compound & space group & case & functional & remark & cell volume per atom [Å³ per atom] & experiment \\
\hline
InAl₃N₂As₂ & P3m1, No. 156 & -0.5% biaxial strain in the (11-20) plane & r2SCAN & - & 17.4 & - \\
TaNbRu₂ & P4/mmm, No. 123 & - & PBEsol & - & 15.6 & - \\
TaNbAu₈ & Cmmm, No. 65 & - & PBEsol & doubtful: it relaxed to a cell whose proportions differ from the given one's by over 8% & 17.0 & - \\
CaNiCuSi & P6₃mc, No. 186 & - & WC & - & 17.0 & - \\
platinum(II) sulfide & P4₂/mmc, No. 131 & -1% uniaxial strain along [100] & PET-OMat-S (machine-learned potential) & - & 18.9 & unstrained PtS (P42/mmc): volume = 18.36 Å³/atom (diffraction) \\
sulfur & Cmcm, No. 63 & - & rVV10 & - & 24.1 & S (Fddd): volume = 25.78 Å³/atom (diffraction) \\
BeMg3Se4 & R3m & - & r2SCAN & - & 24.0 & - \\
AlB₂N₃ & Cm, No. 8 & at 8 GPa & r²SCAN+rVV10 & - & 8.2 & - \\
GeSn₂Si & Cm, No. 8 & - & HISS & - & 28.9 & - \\
AgTlO₂ & C2/m, No. 12 & - & r²SCAN+D4 & - & 16.1 & - \\
SrHOI & P6₃mc, No. 186 & -1% biaxial strain in the (0001) plane & r2SCAN & - & 22.5 & - \\
Ga2AsSb & P-4m2 & +1.5% biaxial strain in the (001) plane & PET-OMAD-S+D3(BJ) (machine-learned potential) & - & 25.0 & - \\
Ti₆InSn & Pm3̄, No. 200 & - & PBEsol & - & 17.3 & - \\
RbCaIrH6 & F-43m & - & r²SCAN+SOC & - & 12.9 & - \\
HgBeZn₂S₂Se₂ & P2, No. 3 & - & r2SCAN & - & 21.1 & - \\
CoAg3C6N6 & P-31m & - & PBEsol & - & 17.8 & - \\
Mg₄RhPd₂Au & R3̄m, No. 166 & +1% uniaxial strain along [0001] & PET-MAD-S 1.6 (machine-learned potential) & - & 15.9 & - \\
Pd₅Pb₇ & I4mm, No. 107 & - & PBEsol & - & 22.6 & - \\
CoPdNi₄ & P2/m, No. 10 & - & PET-OMat-S (machine-learned potential) & - & 11.6 & - \\
Sr₂Au₂ZnSi₅ & Amm2, No. 38 & -0.5% uniaxial strain along [100] & r2SCAN & - & 19.7 & - \\
Ti2Ta5Mo & I4/mmm & - & TM & - & 17.2 & - \\
SrLaAgAl & F4̄3m, No. 216 & - & HSE06 & - & 29.4 & - \\
Si₃CSn₂ & Imm2, No. 44 & -1.5% biaxial strain in the (100) plane & PET-OMAD-S (machine-learned potential) & - & 20.0 & - \\
ZrNi2Si2 & I4/mmm & -2.25% biaxial strain in the (110) plane & PBEsol & - & 13.1 & unstrained ZrNi2Si2 (I4/mmm): volume = 13.61 Å³/atom (diffraction) \\